DFT results

Formula & Space group & Theory & Enthalpy of formation [eV atom⁻¹] & experimental value \\
\hline
Cu2GeS3 & Imm2, orthorhombic & PET-OMat-S (machine-learned potential) & -0.33 & Cu2GeS3 (Cc): formation enthalpy = -214 kJ/mol (by electromotive force measurements) \\